DFT results

## trigonal Cu2Pt (11-20) (P-3m1), thickness t = 5.3 Å
DFT-r2SCAN results
calculated band gap: 0.00 eV

## hexagonal strontium monotelluride (SrTe) (P63/mmc), (11-20) surface, thickness t = 11.5 Å
sX-LDA results
calculated band gap: 2.12 eV
measured: bulk SrTe (Fm-3m): smallest direct gap 3.6 eV (optical spectroscopy)

## AuBi2Sb (R-3m), (10-10) surface, 6.2 Å film
HISS results
calculated band gap: 0.00 eV

## hexagonal Ni3Rh (0001) (P63/mmc), thickness t = 4.1 Å
DFT-r2SCAN results
calculated band gap: 0.00 eV

## rhombohedral SnPd2Ti2 (0001) (R-3m), thickness t = 9.5 Å
vdW-DF results
calculated band gap: 0.00 eV

## trigonal Pd2MnO6 (P-31m), isolated sheet, 1-layer
HSE12 results
calculated band gap: 3.83 eV

## monoclinic ordered WS1.4Se0.6 (Cm), isolated sheet, 1-layer
rVV10 results
calculated band gap: 1.70 eV
measured: WS1.4Se0.6 (alloy, P63/mmc): optical gap 1.81 eV (1 layer, micro-photoluminescence peak)

## monoclinic HfSn2F8 (C2/m)
HISS results
calculated band gap: 5.51 eV

## monoclinic In5Zn2Hf4 (P2/m)
DFT-HSE06 results
calculated band gap: 0.00 eV

## Hf2ZrTiSe8 (C2/m)
HSE06+D3 results
calculated band gap: 0.68 eV

## Ni3Nb2Si Laves phase
DFT-HSE06 results
calculated band gap: 0.00 eV

## Sr2Mg2GaSn (Pmc21)
HSEsol results
calculated band gap: 0.00 eV

## orthorhombic Hg2CdSe2Te (Cmc21)
DFT-HSE06 results
calculated band gap: 0.46 eV

## Ti2Ni2GaBi (I-42d)
DFT-PBEsol results
calculated band gap: 0.44 eV

## rhombohedral Y2PTe (11-20) (R-3m), thickness t = 4.1 Å
DFT-HSE06 results
calculated band gap: 0.00 eV

## rhombohedral potassium lanthanum sulfide (KLaS2) (R-3m), (11-20) surface, thickness t = 12.7 Å
HISS+SOC results
calculated band gap: 3.62 eV
measured: KLaS2 (R-3m): band gap 3.82 eV (doped, band edge in photoluminescence excitation)

## tetragonal PdNbHf (100) (P4/nmm), thickness t = 6.8 Å
DFT-r2SCAN results
calculated band gap: 0.00 eV

## ZrNbCAs (P-3m1), (11-20) surface, 8.4 Å film
BEEF-vdW results
calculated band gap: 0.00 eV

## ZrTi6Sb6 (P6/mmm), (10-11) surface, 8.6 Å film
DFT-r2SCAN results
calculated band gap: 0.00 eV

## triclinic ordered Cu2GeTe1.5Se1.5 (P1)
DFT-HSE06 results
calculated band gap: 0.59 eV

## tetragonal Ir2Nb (101) (I41/amd), thickness t = 7.7 Å
N12 results
calculated band gap: 0.00 eV

## monoclinic ordered Cd0.8Zn0.2Se0.4S0.4Te0.2 (C2)
DFT-HSE06 results
calculated band gap: 1.36 eV

## monoclinic CrAg2Cs2Te4 (C2/m)
PBEsol+DMFT results
calculated band gap: 0.00 eV

## orthorhombic NbK3Se2Te2 (Fmm2)
DFT-HSE06 results
calculated band gap: 2.00 eV